- layered hexagonal Al0.83Sc0.17N doped with 2.08 cat% Gd, held flat, stress-free, Al39Sc8GdN48 SQS supercell, one configuration: DFT (LDA) (remark: not checked against measurements) lattice constant a 3.360 Å, lattice constant c 4.192 Å
- Ca-Ti co-doped wurtzite AlN with 16.7% Ca and 16.7% Ti on the cation sites, film orientation (0001), -2% biaxial strain, Al32Ca8Ti8N48 simulation cell, one quasi-random structure: r2SCAN+rVV10 (remark: not checked against measurements) lattice constant a 3.185 Å, lattice constant c 5.191 Å
- wurtzite AlN with Sc on 25% of the cation sites, (0001) film at +1% biaxial strain, one quasi-random Al36Sc12N48 cell: r2SCAN+rVV10 (remark: not checked against measurements) lattice constant a 3.252 Å, lattice constant c 4.943 Å
- Ge-doped wurtzite GaN with Ge on 12.5% of cation sites and charge-compensating vacancies on 4.17% of cation sites, stress-free, Ga40Ge6N48 SQS supercell, one configuration: DFT-r2SCAN (remark: not checked against measurements) lattice constant a 3.180 Å, lattice constant c 5.171 Å
- AlN in the NaCl (B1) structure containing 8.33% boron and 8.33% lutetium on the metal sites, stress-free, Al40B4Lu4N48 SQS supercell, one configuration: DFT (LDA) (remark: not checked against measurements) lattice constant a 4.097 Å
- charge-compensated La/Ti co-doped polar orthorhombic Hf0.5Zr0.5O2 (Pca2_1) with La on 6.25% and Ti on 3.12% of cation sites and vacancies on 1.56% of O sites, stress-free, Zr15Hf14La2TiO63 SQS supercell, one configuration: r2SCAN+rVV10 (remark: not checked against measurements) lattice constant a 5.271 Å, lattice constant b 5.063 Å, lattice constant c 5.102 Å
- charge-compensated Gd/Ga co-doped polar orthorhombic ZrO2 (Pca2_1) with Gd on 3.12% and Ga on 3.12% of cation sites and vacancies on 1.56% of O sites, stress-free, Zr30GdGaO63 SQS supercell, one configuration: r2SCAN+rVV10 (remark: not checked against measurements) lattice constant a 5.264 Å, lattice constant b 5.072 Å, lattice constant c 5.098 Å
- B1-phase AlN with Lu occupying 16.7% of cation sites, stress-free, Al40Lu8N48 SQS supercell, one configuration: DFT (LDA) (remark: not checked against measurements) lattice constant a 4.158 Å
- rock-salt SrO, stress-free, space group Fm-3m, pseudocubic axes a ≤ b ≤ c: DFT (LDA) (remark: this method missed its lab check) lattice constant a 5.069 Å, lattice constant b 5.069 Å, lattice constant c 5.069 Å, volume per formula unit 32.57 Å³
- Zr5AgIn3 (space group P63/mcm, no. 193): DFT-r2SCAN lattice constant a 8.760 Å, lattice constant c 5.950 Å
- ZrO2:Cd (Pca2₁, 3.12% cation-site substitution, 1.56% of O sites vacant for charge balance), stress-free, Zr31CdO63 SQS supercell, one configuration: DFT-r2SCAN (remark: not checked against measurements) lattice constant a 5.287 Å, lattice constant b 5.073 Å, lattice constant c 5.116 Å
- layered hexagonal Al0.67Sc0.33N (layers constrained to be planar) co-doped with 4.17% Ca on the cation sublattice and 4.17% O on the anion sublattice, stress-free, Al30Sc16Ca2N46O2 SQS supercell, one configuration: r2SCAN+rVV10 (remark: not checked against measurements) lattice constant a 3.447 Å, lattice constant c 4.338 Å
- charge-compensated Gd/Ti co-doped polar orthorhombic HfO2 (Pca2_1) with Gd on 12.5% and Ti on 6.25% of cation sites and vacancies on 3.12% of O sites, stress-free, Hf26Gd4Ti2O62 SQS supercell, one configuration: DFT (LDA) (remark: not checked against measurements; the polar phase is strongly distorted) lattice constant a 5.158 Å, lattice constant b 5.036 Å, lattice constant c 5.041 Å
- rock salt GaN with Zr on 12.5% of the cation sites and compensating vacancies on 4.17% of the cation sites, stress-free, one quasi-random Ga40Zr6N48 cell: DFT (LDA) (remark: not checked against measurements) lattice constant a 4.250 Å
- w-Al0.75Sc0.25N with Mg at 18.8% of the metal sites and charge-balancing vacancies at 6.25% of the N sites, stress-free, Al27Sc12Mg9N45 SQS supercell, one configuration: DFT-HSE06 (remark: not checked against measurements) lattice constant a 3.334 Å, lattice constant c 4.826 Å
- In:AlN (layered hexagonal, held planar, 25 cat.% In, full dopant columns along [0001]), σ = 0, Al36In12N48 supercell: DFT-PBEsol (remark: not checked against measurements) lattice constant a 3.397 Å, lattice constant c 4.430 Å
- Li2La2Ge3 (space group Cmcm, no. 63), a < c < b: DFT-r2SCAN lattice constant a 4.551 Å, lattice constant b 19.029 Å, lattice constant c 7.039 Å; vs measured: a = 4.531, b = 19.001, c = 7.008 Å (200 K, X-ray diffraction, on the paper's own axes)
- ZrO2:Mn (Pca2₁, 9.38% cation-site substitution, 4.69% of O sites vacant for charge balance), stress-free, Zr29Mn3O61 SQS supercell, one configuration: DFT-r2SCAN (remark: not checked against measurements; a more distorted form of the stress-free polar phase is lower) lattice constant a 5.238 Å, lattice constant b 5.096 Å, lattice constant c 5.106 Å
- cubic (zinc blende) GaN with 6.25 cation% substitutional Mg and compensating N vacancies (2.08% of N sites), stress-free, Ga45Mg3N47 SQS supercell, one configuration: r2SCAN+rVV10 (remark: not checked against measurements) lattice constant a 4.511 Å
- TiO2 in the rutile structure with Mg on 1 of the Ti sites and 1 O site left vacant in 16 formula units, space group Cm, lowest-energy configuration sampled, fully relaxed at zero pressure, a ≤ b in the parent rutile frame: DFT-PBEsol (remark: not checked against measurements) lattice constant a 4.602 Å, lattice constant b 4.602 Å, lattice constant c 2.953 Å, volume per formula unit 31.27 Å³, largest deviation of a cell angle from 90° 0.9 degrees
- hcp hafnium metal (space group P63/mmc, no. 194): RPBE lattice constant a 3.234 Å, lattice constant c 5.113 Å; vs measured: a = 3.188, c = 5.042 Å (hexagonal, 293 K)
- Hf0.5Zr0.5O2:Sb (Pca2₁, 12.5% cation-site substitution, 3.12% of O sites vacant for charge balance), stress-free, Hf14Zr14Sb4O62 SQS supercell, one configuration: DFT-PBEsol (remark: not checked against measurements) lattice constant a 5.310 Å, lattice constant b 5.068 Å, lattice constant c 5.090 Å
- Au3In (space group Pmmn, no. 59), a < b setting: RPBE lattice constant a 4.8147 Å, lattice constant b 6.1138 Å, lattice constant c 5.3165 Å; vs measured: a = 4.746, b = 5.864, c = 5.168 Å (diffraction, on the paper's own axes)
- layered hexagonal Al0.67Sc0.33N doped with 16.7 cat% Ga, held flat, epitaxial constraint: wurtzite-phase (0001), biaxial strain +2%, single quasirandom configuration, Al24Sc16Ga8N48: r2SCAN+rVV10 (remark: not checked against measurements) lattice constant a 3.335 Å, lattice constant c 4.473 Å
- w-Al0.75Sc0.25N with Be at 18.8% of the metal sites and charge-balancing vacancies at 6.25% of the N sites, stress-free, Al27Sc12Be9N45 SQS supercell, one configuration: DFT-PBEsol (remark: not checked against measurements) lattice constant a 3.251 Å, lattice constant c 4.775 Å
- rutile modification of TiO2, (100) film strained 50% of the way to the lattice of IrO2, space group P42nm, the ideal rutile cell's axes: DFT (LDA) (remark: not checked against measurements; functionals give different space groups) lattice constant a 4.506 Å, lattice constant b 4.496 Å, lattice constant c 3.029 Å, volume per formula unit 30.68 Å³
- polar orthorhombic (Pca21) Hf0.5Zr0.5O2 with Mg on 3.12% of the cation sites and compensating vacancies on 1.56% of the O sites, (111) film at -2% biaxial strain, one quasi-random Zr16Hf15MgO63 cell: r2SCAN+rVV10 (remark: not checked against measurements) lattice constant a 5.196 Å, lattice constant b 5.013 Å, lattice constant c 5.042 Å
- layered hexagonal Al0.75Sc0.25N doped with 12.5 cat% La, held flat, stress-free, Al30Sc12La6N48 SQS supercell, one configuration: r2SCAN+rVV10 (remark: not checked against measurements) lattice constant a 3.557 Å, lattice constant c 4.357 Å
- Hf0.5Zr0.5O2:Sc (Pca2₁, 6.25% cation-site substitution, 1.56% of O sites vacant for charge balance), film orientation (001), 0% biaxial strain, Hf15Zr15Sc2O63 simulation cell, one quasi-random structure: DFT-r2SCAN (remark: not checked against measurements) lattice constant a 5.257 Å, lattice constant b 5.051 Å, lattice constant c 5.088 Å
- Bi2Ta3S6 (space group P63/mcm): DFT-r2SCAN lattice constant a 5.750 Å, lattice constant c 17.444 Å
- layered hexagonal GaN doped with 8.33 cat% Gd, held flat, epitaxial constraint: wurtzite-phase (0001), biaxial strain +3%, single quasirandom configuration, Ga44Gd4N48: DFT-r2SCAN (remark: not checked against measurements) lattice constant a 3.340 Å, lattice constant c 4.857 Å
- HfO2:Gd (Pca2₁, 6.25% cation-site substitution, 1.56% of O sites vacant for charge balance), film orientation (111), +1% biaxial strain, Hf30Gd2O63 simulation cell, one quasi-random structure: DFT-PBEsol (remark: not checked against measurements) lattice constant a 5.265 Å, lattice constant b 5.058 Å, lattice constant c 5.094 Å